Calculated properties

Crystal, Symmetry, Case, Functional, Remark, Result, observed
Hf2AlN3, #71, on the lattice of Hf2ZrN3, PET-OMat-S (machine-learned potential), without LO-TO splitting, top optical phonon 560 cm⁻¹, -
rhombohedral potassium niobium oxide, -, -, DFT-r2SCAN, -, volume 13.0 Å³ per atom, KNbO3 (P4mm): volume 12.98 Å³/atom (diffraction)
Cs2SiP2, #72, -, DFT-r2SCAN, -, mean electronic relative permittivity 5.096; long-wavelength refractive index (mean over directions) 2.257, -
RbGaO2, I-42d, -, DFT-PBEsol, -, lowest optical phonon at the zone centre (negative if imaginary) 84.24 cm⁻¹; mean electronic relative permittivity 3.306; long-wavelength refractive index (mean over directions) 1.818; birefringence (extraordinary less ordinary index) -0.028, -
LaAuO3, #11, -, DFT-r2SCAN, -, hole mass (harmonic mean over directions) 1.893 m_e, -
Fr3Cs3H2F4, C2/m, -, DFT-HSE06, -, calculated band gap 3.86 eV, -
Y3CuZn2, #164, -, DFT-PBEsol, -, energy of formation -0.30 eV per atom, -
iron(II) telluride, #225, -, AM05, not the ground state, net moment 1.44 μB per atom, -